Calculated properties

r²SCAN predicts that CuS$_2$O$_7$ in P-1, #2 (at 9 GPa) (remark: doubtful) has a total magnetic moment per atom of 0.10 Bohr magnetons per atom.

LDA predicts that EuNi$_2$Sb$_2$ in I4/mmm, #139 has a total magnetic moment per atom of 1.37 Bohr magnetons per atom.

WC gives CrPd$_3$ in I4/mmm, #139 a total magnetic moment per atom of 0.68 Bohr magnetons per atom.

HSE06 gives SrCoSb in P6$_3$/mmc, #194 (at the lattice parameters of SrPdSb) a total magnetic moment per atom of 0.67 Bohr magnetons per atom.

LDA gives FeMnAl$_2$ in P4/mmm, #123 a total magnetic moment per atom of 0.59 Bohr magnetons per atom. Experiment gives FeMnAl2 (alloy, Pm-3m) a saturation moment per atom of 0.4725 μB (5 K, vibrating sample magnetometry).

PBEsol predicts that Fe$_2$PtAlC in P4/mmm, #123 (at the lattice parameters of Fe$_2$NiAlC) has a total magnetic moment per atom of 0.16 Bohr magnetons per atom.

optPBE-vdW gives MnS$_2$ in P6$_3$mc, #186 a total magnetic moment per atom of 0.99 Bohr magnetons per atom.

PBEsol predicts that MnPd$_2$In in Fm-3m, #225 (+1% isotropic strain within the (001) plane) has a total magnetic moment per atom of 1.05 Bohr magnetons per atom.